Ti₂MnPt₂CuAl₂ (space group P4̄m2) / MS1 / cell volume per atom 13.9 Å³ per atom
cubic perovskite LiTaO₃ / B3LYP / calculated bandgap 4.10 eV; vs measured: LiTaO3 (R3c): band gap = 4.5 eV (UV absorption edge)
Zr₃Si (space group Pm3̄m) / mBEEF / cell volume per atom 19.7 Å³ per atom
TlVN₂ (space group Fd3̄m) / SG4 (remark: doubtful) / reciprocal of the direction-averaged inverse hole effective mass 0.275 m₀
Cd3STe2 (space group Imm2), -3% biaxial strain in the (001) plane, other dimensions held / DFT-r2SCAN / average nearest-neighbour interatomic distance 2.599 Å / smallest first-neighbour distance of cadmium 2.506 Å / longest Cd–neighbour distance in the first coordination sphere 2.780 Å
Rb₃SF (space group Pm3̄m) / DSH / calculated bandgap 4.20 eV
PbZnSTe (space group I4̄m2), in the PbCdSTe lattice / DFT-PBEsol / calculated bandgap 0.00 eV
antiperovskite Sr₃GeO (space group Pnma), uniaxial strain ε = +2.4% along [010] / PBEsol0 (remark: doubtful: the k-mesh, or the interpolation on it, may be too coarse) / calculated bandgap 1.35 eV
MoWIr₆Ge₈ (space group R3), at 4 GPa / DFT-r2SCAN / DOS near EF (about ±0.4 eV) 0.440 states/eV per atom
MoCoGaC (space group P6₃mc) / r2SCAN+rVV10 / formation enthalpy -0.06 eV/atom
NbFe₂Co₈ (space group C2/m), +3.6% [010]/[100] shear strain / DFT-HSE06 / magnetic moment per atom 1.79 Bohr magnetons per atom
Tl₂MnF₄ (space group I4/mmm) / DFT-PBEsol / me* 0.45 m₀
Rb₂HfClBr₅ (space group I4mm) / DFT-r2SCAN (remark: doubtful) / reciprocal of the direction-averaged inverse hole effective mass 1.157 m₀
Cu4ZnAl (space group P-1) / SOGGA11 / DOS near EF (about ±0.2 eV) 0.271 states/eV per atom
MnRh2SO8 (space group P2/m) / DFT-HSE06 / magnetic moment per atom 0.25 Bohr magnetons per atom
D03 Cu₃Sn, at 12 GPa / DFT-PBEsol / DOS near EF (about ±0.2 eV) 0.197 states/eV per atom / average electron speed at the Fermi level 12.93 10⁵ m/s
In2PbCl2Br2 (space group C2/m), -2.4% biaxial strain in the (001) plane / DD-r2SCANH / calculated direct gap Eg,dir 3.040 eV
MgScZr (space group I4mm) / DFT-HSE06 / DOS near EF (about ±0.2 eV) 0.426 states/eV per atom / average electron speed at the Fermi level 4.440 10⁵ m/s
LaScAl2O6 (space group Imm2), -1.6% biaxial strain in the (001) plane / DFT-r2SCAN / reciprocal of the direction-averaged inverse hole effective mass 1.056 m₀ / strain energy 7.163 meV per atom / average in-plane normal stress (+ tensile, − compressive) -6.838 GPa
Li₂Lu₂Pd₂SiGe (space group R3m) / PET-OMat-S (machine-learned potential) / cell volume per atom 16.4 Å³ per atom
FeNiSb (space group P-62m) / MACE-MPA-0 (machine-learned potential) (remark: not the ground state; without LO-TO splitting) / highest Γ-point phonon frequency 260 cm-1
Ba₂FeTaO₆ (space group P4/mmm), P4/mmm configuration, 67% heteroatomic pairs / PBEsol+DMFT (remark: not the ground state) / largest long-lived d-shell local moment in the paramagnetic state 4.709 Bohr magnetons / maximum equal-time d-shell moment 4.735 Bohr magnetons
InO (space group Immm) / mBJ / reciprocal of the direction-averaged inverse hole effective mass 0.394 m₀
YCdAl₄ (space group F4̄3m) / DFT-PBEsol / formation enthalpy -0.16 eV/atom